Sr3Al5P [Pmmn] by r2SCAN meta-GGA => mean atomic volume 25.4 A^3/atom
dysprosium chromite [Pnma] by r2SCAN+U => mean atomic volume 10.9 A^3/atom [expt.: volume = 10.97 Å³/atom (diffraction)]
Zr<sub>2</sub>P<sub>4</sub>O<sub>11</sub>F<sub>6</sub> [C2/m] by r2SCAN+rVV10 => mean atomic volume 13.6 A^3/atom
Cs<sub>2</sub>K<sub>7</sub>Ti<sub>4</sub>HF<sub>26</sub> [Cm] by r2SCAN meta-GGA => mean atomic volume 17.2 A^3/atom
VMnC [Pmn21] by r2SCAN meta-GGA => mean atomic volume 10.7 A^3/atom
Sr<sub>3</sub>GaO<sub>2</sub> [Pmmn] by r2SCAN meta-GGA => mean atomic volume 21.5 A^3/atom
FeCrMoO<sub>6</sub> [P2<sub>1</sub>/c] by r2SCAN+U => mean atomic volume 10.6 A^3/atom
HgAs2 [P41212] by HSE06 hybrid DFT => mean atomic volume 27.4 A^3/atom